{"compound": "Mn1 S6 Y2 Zr1", "space_group": "R3", "system": "ferromagnetic alignment", "method": "GAM", "net moment [μB per atom]": 0.5}
{"compound": "Cu1 Mn1 O2", "space_group": "P-1", "system": "+2% [100] uniaxial strain, lateral dimensions fixed", "method": "vdW-DF2", "net moment [μB per atom]": 0.0}
{"compound": "UPt2Ge2", "space_group": "P4/nmm", "method": "HSE", "net moment [μB per atom]": 0.4}
{"compound": "Mn1 O6 Sr2 W1", "space_group": "P2₁/c", "method": "TASK", "remark": "not the ground state", "net moment [μB per atom]": 0.5}
{"compound": "B20 MnSi", "system": "(110) plane strained biaxially by -1%", "method": "r²SCAN", "net moment [μB per atom]": 1.0, "experiment": "unstrained MnSi (cubic B20, P213): saturation moment per atom 0.2 μB (single crystal, SQUID magnetometry)"}
{"compound": "BaInVF6", "space_group": "P3m1", "system": "spins parallel", "method": "GGA-PBEsol", "net moment [μB per atom]": 0.2}
{"compound": "Fe1 Ga1 Mn6 O2", "space_group": "Fm-3m", "method": "MS-B86bl", "net moment [μB per atom]": 2.2}
{"compound": "LuNiF5", "space_group": "C2/c", "method": "GGA-PBEsol", "net moment [μB per atom]": 0.3}
{"compound": "RuFe2ZnC", "space_group": "P4/mmm", "system": "at 5 GPa", "method": "TM", "net moment [μB per atom]": 0.8}
{"compound": "Hf3Mn2Co2", "space_group": "C2/m", "method": "BEEF-vdW", "net moment [μB per atom]": 1.0}
{"compound": "FeB-type MnB", "space_group": "Pnma", "system": "+1.5% [010] uniaxial strain, lateral dimensions fixed", "method": "optPBE-vdW", "net moment [μB per atom]": 0.9, "experiment": "unstrained MnB (Pnma): saturation moment per atom 0.96 μB"}
{"compound": "C₁₄H₂₀CuF₁₂N₂O₂", "space_group": "P2/c", "system": "at a pressure of 1.5 GPa", "method": "DD-RSH-CAM", "net moment [μB per atom]": 0.0}
{"compound": "Au3 Co2 Cu5 Fe2", "space_group": "Cm", "system": "(001) plane strained biaxially by -1.5%", "method": "HSE12s", "net moment [μB per atom]": 0.9}
{"compound": "Ru11 Si5", "space_group": "Pm-3m", "method": "MS-PBEl", "net moment [μB per atom]": 0.2}
{"compound": "Cr1 Ir3", "space_group": "P6₃/mmc", "method": "r²SCAN", "net moment [μB per atom]": 0.2}
{"compound": "Fe2 Ge2 U1", "space_group": "I4/mmm", "method": "GGA-PBEsol", "remark": "doubtful", "net moment [μB per atom]": 0.2}
{"compound": "AgMnInTe3", "space_group": "Cm", "system": "spins up-up-down", "method": "GGA-PBEsol", "net moment [μB per atom]": 0.3}
{"compound": "Pt3Ni", "space_group": "P4/mmm", "system": "+1.6% uniaxial strain along [001]", "method": "GGA-PBEsol", "net moment [μB per atom]": 0.4}
{"compound": "As2 Mn1 Ni1 Sr1", "space_group": "I-4m2", "method": "DFT-LDA", "net moment [μB per atom]": 0.0}
{"compound": "Fe2 Mn3 Pd1", "space_group": "P3m1", "method": "r²SCAN", "remark": "not the ground state", "net moment [μB per atom]": 2.9}
{"compound": "Co2 Cu2 Hf3", "space_group": "I4/mmm", "system": "at a pressure of 3 GPa", "method": "GGA-PBEsol", "remark": "doubtful: two programs disagree under PBEsol", "net moment [μB per atom]": 0.1}
{"compound": "B2 CoFe", "space_group": "Pm-3m", "system": "(110) in-plane biaxial strain of +4.5%, no out-of-plane cell relaxation", "method": "DFT-LDA", "net moment [μB per atom]": 2.2, "experiment": "unstrained CoFe (CsCl type (B2), Pm-3m): saturation moment per atom 2.35 μB (atomically ordered)"}
{"compound": "Fe2 In1", "space_group": "P-3m1", "method": "GGA-PBEsol", "net moment [μB per atom]": 1.6}
{"compound": "As2 Ba3 Cr2 O5 Sc2", "space_group": "I4/mmm", "method": "r²SCAN", "net moment [μB per atom]": 0.0}
{"compound": "GeCu2O4", "space_group": "C2/c", "method": "N12", "net moment [μB per atom]": 0.0}
{"compound": "Ag2 Mn1 O6 Te1", "space_group": "R3", "method": "LDA+U", "net moment [μB per atom]": 0.3}
{"compound": "Co7 Ni3", "space_group": "C2/m", "method": "HSE", "net moment [μB per atom]": 1.6}
{"compound": "Ba1 Cr1 Li2 O4", "space_group": "I-42m", "system": "ferromagnetic alignment", "method": "r2SCAN+SOC", "net moment [μB per atom]": 0.2}
{"compound": "Ir3 Mn1", "space_group": "I4/mmm", "system": "ferromagnetic alignment", "method": "v2-sregTM", "net moment [μB per atom]": 0.6}
{"compound": "Ga1 Mn1 Ni6", "space_group": "P4/mmm", "system": "[001] axis strained uniaxially by -0.8%", "method": "GGA-PBEsol", "net moment [μB per atom]": 0.6}
{"compound": "Au1 Fe2 Ru9", "space_group": "P4/mmm", "method": "GGA-PBEsol", "net moment [μB per atom]": 0.1}
{"compound": "AlV3C2N2", "space_group": "P-6m2", "method": "r²SCAN", "net moment [μB per atom]": 0.3}